H₂HgNCl [Pmma], uniaxial strain ε = -1% along [010] | HSE06+D3 (remark: without LO-TO splitting) | highest optical phonon frequency at Γ 3404 cm⁻¹
MgTlO₆I [P312] | r²SCAN (remark: without LO-TO splitting) | highest optical phonon frequency at Γ 708 cm⁻¹
cubic barium fluoride [Fm-3m], ε_biax = -2% in the (001) plane | GGA-PBEsol (remark: without LO-TO splitting) | highest optical phonon frequency at Γ 258 cm⁻¹; vs observed: unstrained BaF2 (fluorite, Fm-3m): highest zone-centre phonon 240.9 cm⁻¹ (single crystal, 300 K, Raman spectroscopy)
Rh₃CuNi₄ [P4/mmm], keeping the Rh₃CuAl₄ lattice | GGA-PBEsol (remark: without LO-TO splitting) | highest optical phonon frequency at Γ 198 cm⁻¹
CaMgAl₄ [F-43m] | GGA-PBEsol (remark: without LO-TO splitting) | highest optical phonon frequency at Γ 387 cm⁻¹
aluminum monoxycarbide [I-42d] | GGA-PBEsol (remark: without LO-TO splitting) | highest optical phonon frequency at Γ 804 cm⁻¹
CdZnTe₂ [Pmm2], ε_biax = +2% in the (001) plane | bond-order (force field) (remark: without LO-TO splitting) | highest optical phonon frequency at Γ 232 cm⁻¹
GeBi₂STe₃ [R3m] | rVV10 (remark: without LO-TO splitting) | highest optical phonon frequency at Γ 193 cm⁻¹
ilmenite lithium niobate, ε_biax = -2% in the (11-20) plane | HSE (remark: without LO-TO splitting) | highest optical phonon frequency at Γ 815 cm⁻¹; vs observed: unstrained LiNbO3 (R-3): highest zone-centre phonon 738 cm⁻¹ (powder, Raman scattering)
InGa₄Bi₅ [I-4m2] | SevenNet-l3i5 (machine-learned potential) (remark: without LO-TO splitting) | highest optical phonon frequency at Γ 155 cm⁻¹
Zn₄SSe₃ [P3m1], ε_biax = -0.5% in the (0001) plane | GGA-PBEsol (remark: without LO-TO splitting) | highest optical phonon frequency at Γ 315 cm⁻¹
WTiS₂Se₂ [P-6m2] | r2SCAN+D3(BJ) (remark: without LO-TO splitting) | highest optical phonon frequency at Γ 417 cm⁻¹
CaGeF₆ [R-3m] | SevenNet-0 (machine-learned potential) (remark: without LO-TO splitting) | highest optical phonon frequency at Γ 609 cm⁻¹
ScPtF₆ [P-1] | HSE (remark: without LO-TO splitting) | highest optical phonon frequency at Γ 644 cm⁻¹
Mg₄P₂O [I4/mmm] | MACE-MPA-0 (machine-learned potential) (remark: without LO-TO splitting) | highest optical phonon frequency at Γ 532 cm⁻¹
YAuSTe [R-3m] | HSE (remark: without LO-TO splitting) | highest optical phonon frequency at Γ 281 cm⁻¹
Cs₃RbNa₂As₂ [P3m1] | SG4 (remark: without LO-TO splitting) | highest optical phonon frequency at Γ 151 cm⁻¹
Ca₂AuAs [R3m] | GGA-PBEsol (remark: without LO-TO splitting) | highest optical phonon frequency at Γ 229 cm⁻¹
L12 CrPt₃, ε_biax = -1.5% in the (001) plane | r²SCAN (remark: without LO-TO splitting) | highest optical phonon frequency at Γ 221 cm⁻¹
V2PdSi2 [Immm] | GGA-PBEsol (remark: without LO-TO splitting) | highest optical phonon frequency at Γ 520 cm⁻¹
Mg₂Sc₂Ni [I4/mmm], ε_biax = -2% in the (001) plane | HSE (remark: without LO-TO splitting) | highest optical phonon frequency at Γ 275 cm⁻¹
hcp silver [P6₃/mmc], ε_biax = +2% in the (11-20) plane | HSEsol (remark: without LO-TO splitting) | highest optical phonon frequency at Γ 162 cm⁻¹
rhombohedral antimony [R-3m] | GGA-PBEsol (remark: without LO-TO splitting) | highest optical phonon frequency at Γ 140 cm⁻¹; vs observed: highest zone-centre phonon 150.1 cm⁻¹ (rhombohedral beta-antimony, Raman microscopy)
MgPtZn [Pm] | GGA-PBEsol (remark: without LO-TO splitting) | highest optical phonon frequency at Γ 316 cm⁻¹